When unstrained Si (Fd-3m) is measured, the volume is 20.02 Å³/atom (298 K, diffraction). modified Tersoff (force field) gives hexagonal diamond elemental silicon (space group P6_3/mmc) ((0001)-plane biaxial strain: -1.5%) a volume of 19.6 Å³/atom. DFT (PBE) gives HfTaNbC3 (space group P3m1) a volume of 11.6 Å³/atom. DFT (PBEsol) predicts that orthorhombic FeCoPdCu (space group Pmmm) has a volume of 12.1 Å³/atom. DFT (PBEsol) gives orthorhombic Ge5Si7 (space group Pmm2) a volume of 21.2 Å³/atom.